Calculated properties

| compound | symmetry | system | method | remark | result | observed |
|---|---|---|---|---|---|---|
| Fe2Co2PtNi3 | Pmm2, #25 | - | EAM (force field) | - | mean atomic volume 11.4 Å3/atom | - |
| BaSrAl8 | C2/m, #12 | - | PET-OMAD-S (machine-learned potential) | without LO-TO splitting | highest Γ-point phonon frequency 347 cm⁻¹ | - |
| WHfS4 | I-4 | - | MACE-MPA-0 (machine-learned potential) | - | lowest zone-centre optic mode frequency (negative when imaginary) 67.95 cm⁻¹ | - |
| Ni3AgCu2In2 | Pmm2 | - | PET-OMat-S (machine-learned potential) | - | lowest zone-centre optic mode frequency (negative when imaginary) 88.03 cm⁻¹ | - |
| wurtzite GaP | - | - | PBEsol | - | density 4.167 g/cm^3; average nearest-neighbor distance ⟨dNN⟩ 2.351 angstrom; unit cell dimension a 3.831 angstrom; lattice constant c 6.314 angstrom; ⟨d⟩ from the P site to its 4 NNs 2.353 angstrom | GaP (P63mc): a = 3.842, c = 6.335 Å (nanostructure, synchrotron X-ray diffraction); GaP (zincblende, F-43m): density 4.13 g/cm³ (300 K) |
| FeB-type TiSi | Pnma, #62 | - | PET-OMAD-S (machine-learned potential) | - | lowest zone-centre optic mode frequency (negative when imaginary) 171.5 cm⁻¹ | - |
| AlBN2 | R3m, #160 | -2% biaxial strain parallel to (0001) | PBEsol | - | me* 0.42 m_e | - |
| MoW3S2Se6 | - | sheet | revPBE | - | calculated Eg 1.56 eV | - |
| TiCo | P-6m2, #187 | - | SevenNet-l3i5 (machine-learned potential) | doubtful: it relaxed to a cell whose proportions differ from the given one's by over 8% | mean atomic volume 13.6 Å3/atom | - |
| Pb5STe4 | I4/mmm, #139 | under 4 GPa pressure | PBEsol | - | ΔV/V -7.068 % | - |
| Al2PAs | Cm, #8 | - | PBEsol | - | minimum first-shell distance around As 2.446 angstrom; distance from arsenic to the furthest atom in its first coordination sphere 2.459 angstrom | - |
| Zr3N2O3 | Cmc2_1, #36 | -2.25% biaxial strain parallel to (001), zero out-of-plane strain | AM05 | - | calculated lowest direct band-gap energy E_dir 2.806 eV | - |
| SnSi5Ge6 | C2, #5 | uniaxial strain ε = +2% along [010] | AM05 | - | mean atomic volume 22.8 Å3/atom | - |
| AlB2-type NbB2 | P6/mmm, #191 | ε = +1.5% along [1-100], all other strain components zero | r2SCAN | - | density of states N(E) averaged over approximately EF ± 0.2 eV 0.328 states/eV per atom; mean carrier speed at the Fermi energy 8.409 10⁵ m/s; ΔE vs. the undeformed cell 3.958 meV/atom; σ_uniaxial (tensile > 0) 8.881 GPa | - |
| Pt3NiSi4 | Pm, #6 | - | PBE | - | density of states N(E) averaged over approximately EF ± 0.2 eV 0.263 states/eV per atom | - |
| calcite-type CoCO3 | - | AFM stacking of FM (0001) layers | WC | - | maximum site-projected spin moment 2.537 μB | - |